Simulation summary

| crystal | symmetry | system | expt. | functional | remark | result |
|---|---|---|---|---|---|---|
| V2WSi6 | C222 | +2% uniaxial strain along [001] | - | DFT-r2SCAN | - | lattice constant a 4.561 Å; lattice constant b 7.873 Å; lattice constant c 6.495 Å; density 6.469 g/cm³; mean distance to the nearest neighbour 2.508 Å; shortest distance from W to its first shell of neighbours 2.578 Å |
| In2BiS | No. 166 | - | - | DFT (LDA) | - | density of states within about 0.2 eV of the Fermi level 0.487 states/eV per atom |
| TiMoMn4 | No. 216 | (001) in-plane biaxial strain of -1.6% | - | DFT-PBEsol | doubtful: the average over energy may be far from the value at the Fermi level itself, and can even change the other way | density of states within about 0.2 eV of the Fermi level 1.539 states/eV per atom |
| ZrCoGe2 | No. 129 | - | - | DFT-PBEsol | - | bulk modulus 140 GPa |
| CsLiIrCl6 | No. 149 | - | - | rev-vdW-DF2 | - | density of states within about 0.2 eV of the Fermi level 0.758 states/eV per atom; spin polarisation near the Fermi level -76.42 %; largest spin moment on one atom 0.597 μB |
| CaZrPb2O6 | F-43m | - | - | DFT-PBEsol | - | mean electron effective mass 0.34 m_e |
| VCd3 | No. 221 | - | - | DFT-r2SCAN | not the ground state | net magnetic moment 0.76 μB/atom |
| Co5CuAl4 | No. 123 | - | - | DFT-r2SCAN | - | volume 11.3 Å³/atom |
| BeCd6Se7 | No. 146 | - | - | PET-OMAD-S+D3(BJ) (machine-learned potential) | without LO-TO splitting | highest zone-center phonon frequency 467 cm-1 |
| TiNiCo6 | No. 123 | P4/mmm atomic arrangement with 33% mixed pairs | - | WC | - | net magnetic moment 1.08 μB/atom |
| K2PuCl6 | No. 12 | - | - | HSE12 | - | largest spin moment on one atom 4.233 μB |
| tungsten trisulphide (WS3) | No. 60 | - | - | r2SCAN+D3(BJ) | - | hole mass (harmonic mean over directions) 1.459 m_e |
| In5Ga3Te4Se4 | No. 156 | (0001) in-plane biaxial strain of -1.5% | - | r2SCANh | - | theoretical smallest direct gap 1.028 eV |
| GeSiO4 | No. 109 | - | - | r2SCAN0 | - | theoretical band gap 6.56 eV |
| cubic perovskite SnTiO3 | - | relaxed from Pm-3m | - | SevenNet-l3i5+D3(BJ) (machine-learned potential) | - | energy relative to the P4mm structure 88.35 meV/atom |
| InZrCu4 | No. 216 | - | - | revTPSS | - | theoretical band gap 0.00 eV |
| W3MoO12 | No. 25 | - | - | HSE06@PBE | - | theoretical smallest direct gap 1.999 eV |
| In5As2Sb3 | No. 44 | - | - | rMS-RPBEl | - | formation energy -0.15 eV/atom |
| LiAgPb2Cl6 | No. 146 | - | - | DFT-PBEsol | - | median energy of the optical transitions 6.468 eV |
| tetragonal SrHfO3 | I4/mcm | -1.5% uniaxial strain along [110] | - | DFT (LDA) | - | mean electron effective mass 0.62 m_e |
| Ga3Al3P4N2 | No. 156 | -3.6% biaxial strain parallel to (11-20), zero out-of-plane strain | - | PBE0 | - | theoretical smallest direct gap 1.442 eV; energy relative to the unstrained cell 41.89 meV/atom; mean in-plane stress, positive in tension -11.66 GPa |
| Ru2NiSn | P4/mmm | - | - | DFT-r2SCAN | - | bulk modulus 229 GPa |
| LaAgOSe | No. 129 | - | - | QSGW | - | theoretical smallest direct gap 2.735 eV |
| In2PSb | No. 115 | - | - | DFT-PBEsol | without LO-TO splitting | highest zone-center phonon frequency 214 cm-1 |
| In3Sc2N5 | No. 12 | - | - | DFT (LDA) | - | hole mass (harmonic mean over directions) 0.446 m_e |
| ZrTiFe2Ir2Ga2 | No. 115 | P-4m2 atomic arrangement with 100% mixed pairs | - | PET-OMat-S (machine-learned potential) | - | volume 14.3 Å³/atom |
| MoPtCo | No. 11 | - | - | DFT-r2SCAN | doubtful: it includes the strain energy of another functional's geometry | formation energy -0.12 eV/atom |
| Co6NiTa2V2 | P3m1 | -4.5% biaxial strain in the (0001) plane, other dimensions held | - | DFT-PBEsol | - | theoretical band gap 0.00 eV |
| V3TeSe5 | Cm | - | - | HSE06+D3(BJ) | doubtful: a missing or small moment may come from starting with too little spin, or none | density of states within about 0.2 eV of the Fermi level 0.224 states/eV per atom |
| Ba3In2O6 | No. 139 | +0.75% [100] uniaxial strain | unstrained Ba3In2O6 (I4/mmm): volume 17.29 Å³/atom (diffraction) | PET-OMAD-S (machine-learned potential) | - | volume 17.2 Å³/atom |
| InGaAlSb3 | No. 156 | - | - | WC | doubtful: it includes the strain energy of another functional's geometry | formation energy -0.10 eV/atom |
| UBi2O6 | No. 164 | - | - | DFT-r2SCAN | - | lowest optical phonon at the zone centre (negative if imaginary) 62.63 cm⁻¹; mean electronic relative permittivity 7.034; long-wavelength refractive index (mean over directions) 2.652; birefringence (extraordinary less ordinary index) -0.036 |